Simulation summary

When NbB2 (P6/mmm) is measured, the electron–phonon coupling constant is 0.36 (polycrystal, by McMillan's formula, McMillan formula from calorimetric Tc and Debye temperature) and the superconducting temperature is 0.62 K (conflicting reports). Within DFT-r2SCAN, AlB2-type NbB2 (P6/mmm) is found to have an electron-phonon coupling strength of 0.81, a percentage of the electron-phonon coupling constant λ from the three lowest branches of 72 %, a SC transition temperature (Tc) of 12 K, an anisotropic Tc of 13 K, a Tc (McMillan) of 14 K and an Allen–Dynes Tc of 14 K. InAl3P4 (P-43m) (at 300 K) was studied in DFT-r2SCAN, where its 50% quantile of the κL-weighted phonon frequency distribution equals 66 cm^-1 and its 90% quantile of the κL-weighted phonon frequency distribution equals 180 cm^-1. InBiBa₂O₆ (Fm-3m) was studied in r2SCAN with spin–orbit coupling (remark: The undoped crystal's own electrons and holes change the coefficient by 10 μV/K or more up to 10¹⁹ per cm³ at 300 K, up to 10²⁰ at 600 K and up to 10²¹ at 900 K, and the second set's often at heavier doping and lower temperature too. Those values, of which some even have their sign reversed, hang on the gap, and on giving electrons and holes the same relaxation time. r2SCAN usually makes a gap too narrow. HSE06 gives these bands a gap of 0.89 eV), where its S_undoped(300 K) with DOS scattering equals -125 μV/K, its S_undoped(600 K) with DOS scattering equals -73 μV/K and its S_undoped(900 K) with DOS scattering equals -59 μV/K. Sr2VN3 (C2/c) (at 300 K) was studied in DFT-r2SCAN, where its lattice thermal conductivity equals 1.8 W/m-K, its isotopically pure lattice thermal conductivity equals 1.8 W/m-K, its lattice thermal conductivity including grain-boundary scattering (100 nm grains) equals 1.6 W/m-K, its thermal diffusivity α (lattice only) equals 0.88 mm²/s, its constant-volume volumetric heat capacity ρc_v equals 2.03 MJ/(m³ K) and its anharmonic phonon line width in % of frequency (heat-capacity-weighted average) equals 3.2.